Task: estimate the SevenNet-0 (machine-learned potential) result for Sr2TiRuO6 (space group I4/m) (-1% biaxial strain in the (110) plane).
Answer: volume 12.2 Å³/atom

Task: estimate the MACE-MPA-0+D3(BJ) (machine-learned potential) result for Y2GaAlN4 (space group Imma) (62% unlike-species pairs, Imma ordering).
Answer: formation energy -1.12 eV/atom

Q: What does GFN1-xTB (tight binding) give for GaB5As6 (space group Pmm2) (ε_[001] = -1%, uniaxial)?
A: The volume is 14.5 Å³/atom.

Task: estimate the PBE0 result for Ca2ZrHfO6 (space group P4/mmm).
Answer: theoretical band gap 5.79 eV

Task: estimate the DFT (LDA) result for B4N3P (space group P-6m2).
Answer: hole mass (harmonic mean over directions) 0.076 m_e, shear modulus (Hill average) 65.88 GPa, Young's modulus (Hill average) 164.8 GPa, elastic constant C11 643.5 GPa and elastic constant C12 208.0 GPa

Task: estimate the r²SCAN+SOC result for Pb3CGe2 (space group P3m1).
Answer: volume 27.3 Å³/atom

Q: What does HSE06@PBE give for GeSiO4 (space group C2221)?
A: The theoretical band gap is 6.14 eV.

Task: estimate the DFT-PBE result for Si2GeO6 (space group C222) (under 10 GPa) (remark: doubtful).
Answer: hole mass (harmonic mean over directions) 2.406 m_e

Q: What does rigid-ion Morse (force field) give for MgZnO2 (space group Cm) (44% unlike-species pairs, Cm ordering)?
A: The energy relative to the Cm order with 56% unlike pairs is 0.517 meV/atom.

Q: What does PW91 give for ZrTaSi2 (space group Pmmm) (remark: doubtful: it includes the strain energy of another functional's geometry)?
A: The formation energy is -0.34 eV/atom.

Task: estimate the DFT-PBE result for W (space group Im-3m) (-0.75% biaxial strain in the (110) plane).
Answer: volume 16.0 Å³/atom
When unstrained W (Im-3m) is measured, the volume is 15.85 Å³/atom (298 K, diffraction).

Task: estimate the DFT-PBEsol result for C15 Pt2La.
Answer: density of states within about 0.2 eV of the Fermi level 0.373 states/eV per atom